Computed values

ordered Cd0.75Hg0.25S0.5Te0.5 (space group P3m1), -1% [0001] uniaxial strain by N12 → average volume per atom 30 A^3/atom
ordered Mg0.2Hg0.8Se0.2Te0.8 (space group Imm2) by LDA → average volume per atom 32 A^3/atom
Cu2CdGeSSe3 (space group Cm) by r²SCAN → average volume per atom 22 A^3/atom
InSn (space group P4/mmm) by AM05 → average volume per atom 26 A^3/atom
ordered Ga0.75Al0.25P0.5Sb0.5 (space group R3m), -2.4% [11-20] uniaxial strain by PET-OMAD-S (machine-learned potential) → average volume per atom 24 A^3/atom
Li2PbGeTe3Se (space group Cm) by r²SCAN → average volume per atom 30 A^3/atom
SrAuCuGe2 (space group I-4m2) by HSE06 → average volume per atom 20 A^3/atom
YZr2Al (space group P4/mmm) by SevenNet-l3i5 (machine-learned potential) → average volume per atom 23 A^3/atom
Au2HgGeS2Te2 (space group Fmm2) by WC → average volume per atom 26 A^3/atom
TiIr2 (space group Cmmm) by LDA → average volume per atom 14 A^3/atom
Fr3CsPt2H4 (space group Amm2), +3% isotropic strain within the (100) plane by LDA → average volume per atom 25 A^3/atom
B7NAs6 (space group R3) by LDA → average volume per atom 12 A^3/atom
2H-WSe2 (space group P63/mmc) by r2SCAN+D3(BJ)-ATM → average volume per atom 21 A^3/atom [experiment: volume 20.15 Å³/atom (diffraction)]
CaBi2S4 (space group C2/m) by LDA → average volume per atom 27 A^3/atom
PdGaTe4 (space group P-1) by PET-OMat-S (machine-learned potential) → average volume per atom 26 A^3/atom
TiSeTe (space group P63mc) by HSE06+D3(BJ) → average volume per atom 23 A^3/atom
K3H3BrCl2I3 (space group P1) by MACE-MPA-0 (machine-learned potential) → average volume per atom 39 A^3/atom
In2Al2SbAs3 (space group Cm) by r²SCAN → average volume per atom 27 A^3/atom
AgHg2InTe4 (space group I-42m) by r²SCAN → average volume per atom 35 A^3/atom
ordered Cd0.75Zn0.25Te (space group R3m) by PET-MAD-S 1.6+D3(BJ) (machine-learned potential) → average volume per atom 33 A^3/atom
Na2AlI3 (space group Immm) by PET-MAD-S 1.6 (machine-learned potential) → average volume per atom 34 A^3/atom
Ca3TaN3 (space group Cmcm) by r²SCAN → average volume per atom 17 A^3/atom
AuGaSn (space group F-43m) by r²SCAN → average volume per atom 22 A^3/atom
CaCoOS (space group Cmc21) by GGA-PBEsol → average volume per atom 16 A^3/atom
PbGe2SeTe2 (space group P3m1) by rVV10 → average volume per atom 30 A^3/atom
chalcopyrite MgGeAs2, under an applied pressure of 1.5 GPa by LDA → average volume per atom 23 A^3/atom
K3LuNb2O8 (space group P-3m1) by GGA-PBEsol → average volume per atom 17 A^3/atom
PdAg (space group P-6m2) by GGA-PBEsol → average volume per atom 16 A^3/atom
TaCoAl5 (space group P4/mmm) by GGA-PBEsol → average volume per atom 15 A^3/atom
In3As2N (space group Cmc21) by MACE-MPA-0 (machine-learned potential) → average volume per atom 24 A^3/atom
Pb5SnTe6 (space group C2/m) by r²SCAN → average volume per atom 34 A^3/atom
ordered Ba0.5Ca0.5Eu2 (space group P4/mmm) by GGA-PBEsol → average volume per atom 41 A^3/atom